* trigonal Sn₃S₂Se in P-3m1, trigonal: GGA-PBEsol lattice parameter a 4.116 Å, lattice constant c 10.04 Å
* trigonal ordered In₀.₅Al₀.₅P in P3m1, trigonal, substitutional Pb impurity at the In site, 11.1% Pb substitution: GGA-PBEsol lattice parameter a 4.010 Å, lattice constant c 6.620 Å, average of the 4 shortest interatomic distances from the doping site 2.655 Å, volume change per atom 1.072 %
* orthorhombic TaHfSi in Amm2, orthorhombic, substitutional Y impurity at the Hf site (next to 6 Si and 4 Ta), 8.33% Y substitution: GGA-PBE lattice parameter a 4.482 Å, length of lattice vector b 3.530 Å, lattice constant c 13.45 Å, average of the 10 shortest interatomic distances from the doping site 2.962 Å, volume change per atom 0.898 %
* monoclinic ordered Sn₁.₅Ge₀.₅SiN₄ in Pm, monoclinic: GGA-PBE lattice parameter a 8.334 Å, length of lattice vector b 3.207 Å, lattice constant c 8.391 Å, D_calc 5.053 g/cc, mean NN distance 1.853 Å, angle between the a and c axes of the conventional cell 119.0 deg
* monoclinic Pt₃SnS₄Se₄ in P2/m, monoclinic: rVV10 lattice parameter a 6.482 Å, length of lattice vector b 3.744 Å, lattice constant c 10.74 Å, angle between the a and c axes of the conventional cell 90.36 deg
* ZnHgSTe in P3m1: r²SCAN lattice parameter a 4.257 Å, lattice constant c 6.945 Å, D_calc 6.483 g/cc, mean NN distance 2.470 Å, separation of the closest pair of atoms 2.318 Å
* tetragonal Al₃P₂As in I-4m2, tetragonal: GGA-PBE lattice parameter a 3.951 Å, lattice constant c 16.74 Å, D_calc 2.769 g/cc, mean NN distance 2.409 Å, separation of the closest pair of atoms 2.398 Å
* orthorhombic NiCoGeSi in Pmn2₁, orthorhombic: GGA-PBE lattice parameter a 3.269 Å, length of lattice vector b 5.309 Å, lattice constant c 5.872 Å, D_calc 7.115 g/cc, mean NN distance 2.310 Å, separation of the closest pair of atoms 2.265 Å
* tetragonal Ti₂Na₂Sb₂O in I4/mmm, tetragonal: GGA-PBEsol lattice parameter a 4.095 Å, lattice constant c 16.68 Å; vs measured: a = 4.153, c = 16.56 Å (diffraction)
* hexagonal ZnPd₂La in P6₃/mmc, hexagonal: GGA-PBEsol lattice parameter a 4.402 Å, lattice constant c 9.393 Å
* rhombohedral ordered TiNCl₀.₅Br₀.₅ in R3m, rhombohedral, substitutional Se impurity at the Cl site, substitution level 1/4: PBE+D3(BJ) lattice parameter a 3.394 Å, lattice constant c 27.61 Å, average of the 6 shortest interatomic distances from the doping site 2.813 Å, volume change per atom -0.031 %
* Mg3Zn2CdTe6 in P31m: r²SCAN lattice parameter a 7.774 Å, lattice constant c 7.376 Å, D_calc 4.652 g/cc, mean NN distance 2.714 Å, separation of the closest pair of atoms 2.658 Å